RaSnF₆ in R3̄, rhombohedral by r²SCANh => theoretical band gap 7.38 eV
VFeIrNi in Pmmm, orthorhombic, -0.5% equibiaxial strain in (001) by HLE17 (remark: doubtful) => theoretical band gap 0.00 eV
Ga₂Al₃Sb₅ in Cm, monoclinic by SCAN+rVV10 => theoretical band gap 0.91 eV
V₂B in I4/mcm, tetragonal by WC => theoretical band gap 0.00 eV
K₂AlInSb₂ in Cm, monoclinic by TPSSh => theoretical band gap 0.81 eV
MnZn in P4/mmm, tetragonal, lattice fixed to that of MnAl by PBEsol+DMFT => theoretical band gap 0.00 eV
Hf₉Ni₁₁ in I4/m, tetragonal, at 4 GPa by HSE12s => theoretical band gap 0.00 eV
HfPtSe₂Te₂ in P3̄m1, trigonal by HSE12 => theoretical band gap 0.00 eV
Rb₂AgF₅ in P4/mmm, tetragonal, ε_[100] = -1%, uniaxial by hybrid DFT (HSE06) (remark: doubtful) => theoretical band gap 0.45 eV
TiTe₂ in P6₃/mmc, hexagonal by HSE03 => theoretical band gap 0.00 eV; vs experimental value: TiTe2 (P-3m1): band gap 0 eV (metallic, no gap)
In₅As₃S₃ in Pmm2, orthorhombic, +3.6% (010) biaxial strain, out-of-plane dimension fixed by TASK => theoretical band gap 1.16 eV
MgMo₅Se₈ in F4̄3m, cubic, lattice fixed to that of MgCr₅Se₈ by DFT (r2SCAN) => theoretical band gap 0.31 eV
Ca₂MnI₆ in R3̄, rhombohedral by DD-RSH-CAM => theoretical band gap 5.21 eV
Se in Pm3̄m, cubic, at 1.5 GPa by hybrid DFT (HSE06) => theoretical band gap 0.00 eV; vs experimental value: Se (phase not stated) at ambient pressure: band gap 1.85 eV (298 K, indirect)
Ca₂Pd₂TeSeO₁₂ in C2, monoclinic by TASK => theoretical band gap 2.30 eV
C4H12P10S8 in P-1, at 2 GPa by HSE06+D3 => theoretical band gap 1.08 eV
HfGeO₄ in I4₁/a, tetragonal, sheared by +4.5% between the [110] and [001] axes by hybrid DFT (HSE06) => theoretical band gap 6.23 eV
Li₂Al₂SeS₃ in P1, triclinic by SG4 => theoretical band gap 3.25 eV
AmOBr, freestanding sheet by WC (remark: doubtful) => theoretical band gap 0.00 eV
Cd₅S₄Se in I4/m, tetragonal, ε_[001] = +1%, uniaxial by hybrid DFT (HSE06) => theoretical band gap 0.96 eV
Cd₄ZnO₅ in R3m, rhombohedral, at 2 GPa by hybrid DFT (HSE06) => theoretical band gap 1.06 eV; vs experimental value: Cd0.8Zn0.2O (alloy, Fm-3m): optical gap 2.52 eV (film, Optical gap)
BiAsTe3 in C2/m by r²SCAN+D3(BJ) => theoretical band gap 0.35 eV
K2HfCu2S4 in C2/m by r²SCANh => theoretical band gap 0.98 eV
PdNi₃Au₃In₃ in P3m1, trigonal by hybrid DFT (HSE06) => theoretical band gap 0.00 eV